DFT results

- Zn2SeTe (space group Cm), (010) surface, 8.3 Å film: HISS computed lowest direct band-gap energy E$_{dir}$ 3.101 eV; vs experiment: bulk ZnSe0.5Te0.5 (alloy, F-43m): band gap 2.3 eV
- SrMgGe (space group Pnma), (100) surface, 7.8 Å film: GW (G0W0@r²SCAN) computed lowest direct band-gap energy E$_{dir}$ 0.279 eV
- monoclinic InPRb (space group C2/m): optPBE-vdW computed lowest direct band-gap energy E$_{dir}$ 0.989 eV
- chalcopyrite ZnSnN2 (space group I-42d), (110) surface, 6.7 Å film: HSE12 computed lowest direct band-gap energy E$_{dir}$ 1.981 eV
- tetragonal Ag$_{2}$Se$_{4}$W (space group I-42m), free-standing 2D crystal, 2 layers thick: HISS computed lowest direct band-gap energy E$_{dir}$ 2.275 eV, orientationally averaged effective hole mass (harmonic average) 0.506 m_e
- orthorhombic Br$_{3}$CaCs (space group Cmcm), (100) surface, 8.6 Å thick film: HSE computed lowest direct band-gap energy E$_{dir}$ 4.545 eV
- orthorhombic Al$_{2}$BP$_{3}$ (space group Imm2), (100) surface, 9.0 Å thick film: HSE12s computed lowest direct band-gap energy E$_{dir}$ 1.732 eV
- monoclinic C$_{2}$SiTa (space group Cm), (010) surface, 6.5 Å thick film: HSE (remark: doubtful) computed lowest direct band-gap energy E$_{dir}$ 0.536 eV
- Ag2InGaTe4 (space group I-42m), (100) surface, 9.4 Å film: HISS computed lowest direct band-gap energy E$_{dir}$ 1.421 eV; vs experiment: AgGa0.5In0.5Te2 (alloy, I-42d): band gap 1.14 eV (film, optical absorption)
- Sc2BiSbO8 (space group Cmmm), (010) surface, 10.4 Å film: LAK computed lowest direct band-gap energy E$_{dir}$ 1.027 eV
- cubic AsRhZr (space group F-43m), (110) surface, 4.3 Å thick film: HLE17 computed lowest direct band-gap energy E$_{dir}$ 0.866 eV
- CaPbO3 (space group Pnma), (001) surface, 8.5 Å film: HSE computed lowest direct band-gap energy E$_{dir}$ 1.715 eV
- SnF3 (space group Fm-3m), (001) surface, 8.7 Å film: HSE computed lowest direct band-gap energy E$_{dir}$ 5.428 eV
- MoSSe (space group Pmmn), sheet, 4 layers: HSE06+D3 computed lowest direct band-gap energy E$_{dir}$ 1.916 eV
- triclinic SScSe (space group P-1), (010) surface, 9.6 Å thick film: HSE computed lowest direct band-gap energy E$_{dir}$ 2.577 eV
- cubic HgKTeTl (space group F-43m): GW (G0W0@r²SCAN) computed lowest direct band-gap energy E$_{dir}$ 1.813 eV
- tetragonal Cl$_{4}$Cs$_{2}$Mg (space group I4/mmm), (100) surface, 10.1 Å thick film: N12-SX computed lowest direct band-gap energy E$_{dir}$ 5.633 eV
- SrYCuS3 (space group P21/m): HSE computed lowest direct band-gap energy E$_{dir}$ 1.751 eV
- Cd2STe (space group Pmn21), (100) surface, 13.1 Å film: HSEsol computed lowest direct band-gap energy E$_{dir}$ 2.090 eV
- monoclinic Cl$_{2}$PtS$_{2}$ (space group C2/m), free-standing 2D crystal, number of layers: 1: r²SCAN+D3(BJ) computed lowest direct band-gap energy E$_{dir}$ 0.919 eV
- CsBr (space group P63/mmc), (11-20) surface, 12.4 Å film: HSE12 computed lowest direct band-gap energy E$_{dir}$ 4.984 eV; vs experiment: bulk CsBr (Pm-3m): band gap 7.18 eV
- tetragonal Ag$_{2}$Br$_{4}$Hg (space group I-42m): DFT-LDA computed lowest direct band-gap energy E$_{dir}$ 0.915 eV
- monoclinic SbScSe$_{3}$ (space group P2$_{1}$/m), free-standing 2D crystal, 2 layers thick: BEEF-vdW computed lowest direct band-gap energy E$_{dir}$ 1.165 eV
- Cd2Hg3S3Se2 (space group Imm2): HSE computed lowest direct band-gap energy E$_{dir}$ 0.722 eV